{"compound": "YNi2B2C", "space_group": "I4/mmm", "system": "at 9 GPa", "observed": "YNi2B2C (I4/mmm) at ambient pressure: plasma energy = 4.25 eV (reflectance and EELS), plasma energy = 4.25 eV (by reflectance and electron energy loss)", "method": "GGA-PBE", "DOS near E_F (about ±0.2 eV) [states/eV per atom]": 0.450, "Drude plasma energy ħω_p averaged over directions [eV]": 4.608, "intraband plasma frequency ω_p (E ∥ ab) [eV]": 4.843, "c-axis Drude plasma frequency [eV]": 4.097, "ρ × λ (directional average) [10⁻¹⁶ Ω m²]": 10.22, "ρλ figure of merit for basal-plane transport [10⁻¹⁶ Ω m²]": 9.273}
{"compound": "beta-Si₃N₄", "system": "-1.5% biaxial strain in the (0001) plane", "observed": "unstrained Si3N4 (cubic spinel, Fd-3m): band gap = 4.8 eV (powder, soft X-ray absorption and emission spectroscopy)", "method": "HSE06@PBE", "computed minimum direct band gap [eV]": 5.822}
{"compound": "Cd1 Mg2 S4 Zn1", "space_group": "#121", "system": "+2.4% biaxial strain in the (001) plane, other dimensions held", "method": "GGA-PBE", "lowest Γ-point phonon frequency excluding acoustic modes (imaginary reported as negative) [cm⁻¹]": 75.93, "direction-averaged optical dielectric constant": 4.957, "zero-frequency electronic refractive index (directional average)": 2.227, "signed birefringence (n_ε − n_ω)": -0.047}
{"compound": "Co1 Mo2", "space_group": "#225", "system": "at 6 GPa", "method": "GGA-PBE", "DOS near E_F (about ±0.2 eV) [states/eV per atom]": 1.222}
{"compound": "ordered Ga₀.₅Al₀.₅N", "space_group": "#156", "system": "+2% uniaxial strain along [0001]", "method": "GGA-PBEsol", "unit-cell parameter a [Å]": 3.135, "c [Å]": 10.38, "calculated density [g cm⁻³]": 4.685, "nearest-neighbor distance averaged over all atoms [Å]": 1.921, "shortest Al nearest-neighbour distance [Å]": 1.909, "maximum distance from Al to its first-shell neighbors [Å]": 1.918}
{"compound": "ordered PbS₀.₂Te₀.₈", "space_group": "#139", "method": "GGA-PBE", "unit-cell parameter a [Å]": 4.583, "c [Å]": 32.27, "calculated density [g cm⁻³]": 7.734, "nearest-neighbor distance averaged over all atoms [Å]": 3.154, "shortest Pb nearest-neighbour distance [Å]": 2.981, "maximum distance from Pb to its first-shell neighbors [Å]": 3.386}
{"compound": "C8 Ta7 Zr1", "space_group": "#139", "system": "+2.4% biaxial strain in the (001) plane, other dimensions held", "method": "GGA-PBEsol", "DOS near E_F (about ±0.4 eV) [states/eV per atom]": 0.308, "E_strain [meV per atom]": 31.54, "average in-plane stress (tensile positive) [GPa]": 17.81}
{"compound": "RbAgI2", "space_group": "P-3m1", "method": "HSE06+D3(BJ)", "computed minimum direct band gap [eV]": 3.499}
{"compound": "As2 Ba1 Hg1 Sr1", "space_group": "#156", "method": "r²SCAN", "remark": "doubtful: it includes the strain energy of another functional's geometry", "formation energy from the elements [eV atom⁻¹]": -0.94}
{"compound": "Pd1 Pt1 Si2", "space_group": "#31", "method": "MACE-MPA-0 (machine-learned potential)", "K_0 [GPa]": 166}
{"compound": "ordered Hf₀.₅Ti₀.₅O₂", "space_group": "#123", "system": "on the lattice of HfZrO4", "method": "r²SCAN", "computed minimum direct band gap [eV]": 1.605}
{"compound": "Al1 Ga5 P6", "space_group": "#156", "method": "SevenNet-l3i5 (machine-learned potential)", "volume [Å³/atom]": 20.9}
{"compound": "cubic WO₃", "observed": "WO3 (P21/c): volume = 13.24 Å³/atom (diffraction)", "method": "TPSS", "volume [Å³/atom]": 14.1}
{"compound": "Ag2 F1 Ni1 O2", "space_group": "#164", "method": "PBE+U", "volume [Å³/atom]": 12.2}
{"compound": "Mg5 Pb1 S3 Se3", "space_group": "#8", "method": "GGA-PBEsol", "electron band mass [mₑ]": 0.34}
{"compound": "B2 NiAl", "space_group": "#221", "observed": "volume = 11.96 Å³/atom (diffraction)", "method": "EAM (force field)", "volume [Å³/atom]": 13.3}
{"compound": "N3 Nb2 Ti1", "space_group": "#164", "method": "SCAN", "DOS near E_F (about ±0.4 eV) [states/eV per atom]": 0.443}
{"compound": "Al1 N1", "space_group": "#187", "observed": "Al1 N1 (P63mc): volume = 10.43 Å³/atom (diffraction)", "method": "GGA-PBE", "volume [Å³/atom]": 9.0}
{"compound": "simple cubic Sb", "system": "at 1 GPa", "method": "RPBE", "N(E_F) [states/eV per atom]": 0.491, "mean Fermi velocity ⟨v_F⟩ [10⁵ m/s]": 15.89}
{"compound": "ordered Sn₀.₇₅Ge₀.₂₅O₂", "space_group": "#12", "method": "LDA (VWN)", "computed minimum direct band gap [eV]": 0.485}
{"compound": "Au1 Cs1 Se1", "space_group": "#63", "system": "+2.25% biaxial strain in the (001) plane", "method": "r²SCAN", "remark": "without LO-TO splitting", "ω_max(Γ) [cm⁻¹]": 229}
{"compound": "ZrTiO4", "space_group": "P-4m2", "system": "at 2.5 GPa", "observed": "ZrTiO4 (alloy, Pbcn) at ambient pressure: highest zone-centre phonon = 799 cm⁻¹ (Raman spectroscopy)", "method": "GGA-PBEsol", "remark": "without LO-TO splitting", "ω_max(Γ) [cm⁻¹]": 684}
{"compound": "Ge2N2O", "space_group": "Cmc21", "system": "-1.2% uniaxial strain along [001]", "method": "HSE06@PBE", "computed minimum direct band gap [eV]": 4.175}
{"compound": "ordered Sn₃P₀.₅As₁.₅", "space_group": "#166", "system": "on the lattice of Cd6PAs3", "method": "r²SCAN", "remark": "doubtful", "DOS near E_F (about ±0.2 eV) [states/eV per atom]": 0.344}
{"compound": "F5 Mn3 O1", "space_group": "#2", "system": "+3% biaxial strain in the (001) plane", "method": "GGA-PBEsol", "remark": "not the ground state", "maximum distance from O to its first-shell neighbors [Å]": 1.963, "ε_zz (z normal to the (001) plane) [%]": -2.712}
{"compound": "Mn1 Pt3", "space_group": "#221", "system": "on the lattice of MnNi3", "method": "GGA-PBEsol", "remark": "doubtful", "mean Fermi velocity ⟨v_F⟩ [10⁵ m/s]": 4.262}
{"compound": "Ge1 O6 Si2", "space_group": "#5", "system": "+2% uniaxial strain along [001]", "method": "rigid-ion Morse (force field)", "volume [Å³/atom]": 14.0}
{"compound": "face-centered cubic Au", "observed": "C44 = 41.5 GPa (single crystal), Poisson's ratio = 0.422 (polycrystal, 291 K, worked), longitudinal speed of sound = 3200 m/s (298 K, approximate typical value), transverse speed of sound = 1200 m/s (293 K, hard-drawn), Debye temperature = 170 K (fcc, 298 K)", "method": "r²SCAN", "elastic stiffness coefficient c44 [GPa]": 26.64, "Poisson's ratio (Voigt–Reuss–Hill average)": 0.442, "polycrystalline longitudinal elastic wave velocity v_l [km/s]": 3.111, "aggregate shear-wave velocity V_S [km/s]": 1.004, "Debye temperature (elastic) [K]": 131.0}
{"compound": "S1 Se3 Ta1 W1", "space_group": "#156", "method": "rev-vdW-DF2", "formation energy from the elements [eV atom⁻¹]": -0.77}
{"compound": "Bi2 O3", "space_group": "#167", "observed": "Bi2 O3 (P-421c): volume = 16.91 Å³/atom (diffraction)", "method": "DFT-LDA", "volume [Å³/atom]": 15.7}
{"compound": "Ca1 S2 Se2 Sn3", "space_group": "#123", "system": "+2% biaxial strain in the (001) plane", "method": "r²SCAN", "volume [Å³/atom]": 26.6}
{"compound": "Cu1 O2 Sn1", "space_group": "#99", "system": "+3% uniaxial strain along [001]", "method": "PBE+D3(BJ)", "remark": "doubtful", "c [Å]": 4.181}